Simulation summary

At the DFT-HSE06 level, CuCoY2O6 [R-3, rhombohedral] shows a net spin moment of 0.20 μB/atom.
According to rVV10, C12H11Cl3CoN6 [P-1, triclinic] (pressure: 0.5 GPa) has a net spin moment of 0.09 μB/atom.
At the DFT-HSE06 level, CrIBr2 [C2, monoclinic] (ferromagnetic (001) sheets with alternating magnetization) shows a net spin moment of 0.00 μB/atom.
According to DFT-r2SCAN, hexagonal Mn5Ge3 [P63/mcm] (-2.4% biaxial strain in the (0001) plane) has a net spin moment of 1.80 μB/atom. In experiments on Mn5Ge3 (P63/mcm), the net moment is 1.62 μB/atom (on a bulk sample).